Simulation summary

formula; symmetry; system; experiment; functional; remark; result
hexagonal Ca2Mg6Y; No. 191; Ca_Mg⁰ defect, 27-atom host supercell; -; PBEsol; -; density of states N(E) averaged over approximately E_F ± 0.4 eV 0.861 states/eV per atom
Sr2Zn4InAl3; P-4m2; -; -; r2SCAN; -; density of states N(E) averaged over approximately E_F ± 0.4 eV 0.356 states/eV per atom
cubic CoCr4CuS8; No. 216; Cu_i⁰ defect, 28-atom host supercell; -; r2SCAN; -; "density of states N(E) averaged over approximately E_F ± 0.4 eV 0.251 states/eV per atom; spin polarization near E_F 68.67 %; net μ_spin per cell 29 Bohr magnetons; maximum local spin moment 2.915 Bohr magnetons"
HfSnS3Te; Cm; neutral S vacancy (site 6 of 6), 24-atom cell; -; r²SCAN+D3(BJ)-ATM; -; density of states N(E) averaged over approximately E_F ± 0.4 eV 0.292 states/eV per atom
tetragonal Nb5Se4; No. 87; -; -; optB88-vdW; -; density of states N(E) averaged over approximately E_F ± 0.4 eV 0.563 states/eV per atom
cubic NbSi; No. 198; Ta_Nb defect, 1-in-16 replacement; -; r²SCAN+SOC; -; density of states N(E) averaged over approximately E_F ± 0.4 eV 0.444 states/eV per atom
monoclinic MgN4Nb2Sc; No. 10; -; -; r²SCAN-L; -; density of states N(E) averaged over approximately E_F ± 0.4 eV 0.362 states/eV per atom
monoclinic Ag4Au5In3; No. 8; V_In⁰ defect (next to 3 Ag, 3 Au and 6 In), 36-atom host supercell; -; r²SCAN+SOC; doubtful: a label or description may not fit the structure that was computed; density of states N(E) averaged over approximately E_F ± 0.4 eV 0.274 states/eV per atom
orthorhombic SbZr; No. 63; H_i⁰ defect, 36-atom host supercell; -; HSEsol; -; density of states N(E) averaged over approximately E_F ± 0.4 eV 0.418 states/eV per atom
MnAl; Pm-3m; Sn substituting for Mn, 1 in 16; -; r2SCAN; -; "density of states N(E) averaged over approximately E_F ± 0.4 eV 0.505 states/eV per atom; spin polarization near E_F -46.08 %; maximum local spin moment 3.478 Bohr magnetons"
tetragonal Al6IrLa; No. 123; Al_i⁰ defect, 32-atom host supercell; -; r²SCAN+SOC; -; density of states N(E) averaged over approximately E_F ± 0.4 eV 0.304 states/eV per atom
V4Au2CN; P-3m1; O substituting for C, 1 in 4; -; r²SCAN+rVV10; -; density of states N(E) averaged over approximately E_F ± 0.4 eV 0.655 states/eV per atom
cubic columbium carbide; -; Al_Nb defect, 1-in-27 replacement; -; PBEsol; -; density of states N(E) averaged over approximately E_F ± 0.4 eV 0.350 states/eV per atom
hexagonal AlC2GeNb4; No. 187; -; -; r2SCAN; -; density of states N(E) averaged over approximately E_F ± 0.4 eV 0.397 states/eV per atom
tetragonal CLa2MgMn; No. 123; N_C defect, 1-in-6 replacement; -; HSE06; -; "density of states N(E) averaged over approximately E_F ± 0.4 eV 0.560 states/eV per atom; spin polarization near E_F 11.78 %; net μ_spin per cell 17.02 Bohr magnetons; maximum local spin moment 3.568 Bohr magnetons"
AlB2-type uranium diboride; -; V_B⁰ defect, 36-atom host supercell; -; r2SCAN; -; density of states N(E) averaged over approximately E_F ± 0.4 eV 1.023 states/eV per atom
tetragonal FeNiPdPt; No. 119; Ni_Pd⁰ defect, 32-atom host supercell; -; r2SCAN; -; "density of states N(E) averaged over approximately E_F ± 0.4 eV 0.735 states/eV per atom; spin polarization near E_F -62.29 %; net μ_spin per cell 39.37 Bohr magnetons; maximum local spin moment 3.425 Bohr magnetons"
rhombohedral BiS7Ta4; No. 166; pair in the far arrangement; -; rev-vdW-DF2; -; density of states N(E) averaged over approximately E_F ± 0.4 eV 0.504 states/eV per atom
FeAl3Si2; Pbcn; Zn substituting for Fe, 1 in 4; -; r²SCAN+rVV10; -; density of states N(E) averaged over approximately E_F ± 0.4 eV 0.272 states/eV per atom
tetragonal MoTa2Zn; No. 123; Zn_Ta⁰ defect, 32-atom host supercell; -; r²SCAN+SOC; -; density of states N(E) averaged over approximately E_F ± 0.4 eV 0.545 states/eV per atom
GeSnTe3; -; Al_Ge defect in a sheet, 1-in-6 replacement; -; r²SCAN+SOC; doubtful: the average over energy may be far from the value at the Fermi level itself, and can even change the other way; density of states N(E) averaged over approximately E_F ± 0.4 eV 0.376 states/eV per atom
trigonal C3HfNb2; No. 164; -; -; HISS; -; density of states N(E) averaged over approximately E_F ± 0.4 eV 0.224 states/eV per atom
cubic Ca6IrPdSr2; No. 225; Pd_i⁰ defect, 30-atom host supercell; -; WC; -; density of states N(E) averaged over approximately E_F ± 0.4 eV 0.691 states/eV per atom
monoclinic Ni2Si4Zr3; No. 12; V_Zr⁰ defect (12-fold site), 27-atom host supercell; -; r2SCAN; -; density of states N(E) averaged over approximately E_F ± 0.4 eV 0.464 states/eV per atom
orthorhombic BN2Ti4; No. 63; V_Ti⁰ defect (next to 3 N), 42-atom host supercell; -; r²SCAN+D3(BJ); -; density of states N(E) averaged over approximately E_F ± 0.4 eV 0.474 states/eV per atom
rhombohedral AsAuBi2; No. 160; Sn_Bi defect (site 1 of 2), doped with 12.5% tin; -; HSE06; -; density of states N(E) averaged over approximately E_F ± 0.4 eV 0.392 states/eV per atom
tetragonal FeGeSc; No. 129; -; FeGeSc (hexagonal Fe2P-type, P-62m): ordered moment 0.53 μB (single crystal, for Fe, 4 K, single-crystal neutron diffraction); r2SCAN; -; "density of states N(E) averaged over approximately E_F ± 0.4 eV 0.556 states/eV per atom; spin polarization near E_F -39.66 %; maximum local spin moment 2.918 Bohr magnetons"
rhombohedral C2TaTi; No. 166; -; -; rev-vdW-DF2; -; density of states N(E) averaged over approximately E_F ± 0.4 eV 0.282 states/eV per atom
orthorhombic PtRh2Zr5; No. 69; Pt_Zr⁰ defect (15-fold site), 32-atom host supercell; -; r²SCAN+SOC; -; density of states N(E) averaged over approximately E_F ± 0.4 eV 0.923 states/eV per atom
TiNb2C2; C2/c; P substituting for C, 1 in 12; -; r²SCAN+SOC; -; density of states N(E) averaged over approximately E_F ± 0.4 eV 0.511 states/eV per atom
Pd12AuIn3; P4/mmm; Zn substituting for In (site 2 of 2), 1 in 6; -; optB88-vdW; -; density of states N(E) averaged over approximately E_F ± 0.4 eV 0.824 states/eV per atom
orthorhombic Al12RhRu; No. 38; N_i⁰ defect, 28-atom host supercell; -; HSE06; -; density of states N(E) averaged over approximately E_F ± 0.4 eV 0.222 states/eV per atom